Computed values

When a (110)-oriented surface of B2 potassium chloride (Pm$\bar{3}$m, cubic) (film thickness 15.9 Å) is calculated with DFT-r2SCAN, the electron affinity χ is 0.7 eV. Experiment gives KCl (Fm-3m) an electron affinity of 0.6 eV (published photoelectric threshold minus luminescence-excitation gap).
We ran DFT-r2SCAN on a (100)-oriented surface of orthorhombic WTiO$_4$ (Imm2, orthorhombic) (film thickness 6.0 Å) and found that its electron affinity χ is 3.9 eV.
We ran DFT-PBE on a (100)-oriented surface of tetragonal ordered Ge$_{0.5}$Si$_{0.5}$O$_2$ (P$\bar{4}$2$_1$m, tetragonal) (film thickness 4.3 Å) and found that its electron affinity χ is 5.4 eV.
We ran DFT-PBE on a (11$\bar{2}$0)-oriented surface of rhombohedral In$_2$CTe (R3m, rhombohedral) (film thickness 4.0 Å) and found that its electron affinity χ is 4.0 eV.
We ran revPBE on a (010) film of zirconium dioxide (thickness ~8 Å, Hf replacing the outermost Zr atoms) and found that its electron affinity χ is 1.8 eV.
We ran DFT-PBE on a (11$\bar{2}$0)-oriented surface of 2H-copper gallium oxide (film thickness 7.6 Å) and found that its electron affinity χ is 4.2 eV.
We ran WC on a (11$\bar{2}$0)-oriented surface of rhombohedral ordered ZnS$_{0.5}$Te$_{0.5}$ (R3m, rhombohedral) (film thickness 4.0 Å) and found that its electron affinity χ is 2.8 eV.
We ran PBEsol+D3(BJ) on a (100)-oriented surface of orthorhombic InGa$_2$N$_3$ (Cmc2$_1$, orthorhombic) (film thickness 9.9 Å) and found that its electron affinity χ is 4.9 eV.